Calculated properties

1. β-O5SV, (011) facet: r2SCAN+rVV10 γ_surf 0.7 J m-2
2. monoclinic As2Li4O8Zn in #14: r2SCAN+U calculated density 3.52 g/cc, E_hull (compound itself excluded from the hull) 10 meV atom⁻¹
3. orthorhombic Pt3SiY4 in #25: r2SCAN meta-GGA magnetic moment 0.0 μB/atom
4. rhombohedral ordered Mg0.8Zn0.2Se in #160: r2SCAN+rVV10 magnetic moment 0.0 μB/atom
5. tetragonal Ba2Bi2KO7 in #107: r2SCAN+rVV10 b-axis plasma energy ħω_p 3.18 eV, c-axis plasma frequency 0.25 eV, highest Drude plasma frequency along any direction 3.18 eV
6. cubic Ba3MoO6 in #225: r2SCAN meta-GGA calculated density 5.81 g/cc, E_hull (compound itself excluded from the hull) 103 meV atom⁻¹, atomization energy per atom 5.59 eV per atom
7. rhombohedral IrPt in #166, (0001) facet: r2SCAN+D4 γ_surf 1.8 J m-2
8. bcc V, (321) facet: r2SCAN meta-GGA WF 4.2 eV [experimental value: V (Im-3m): work function = 4.3 eV]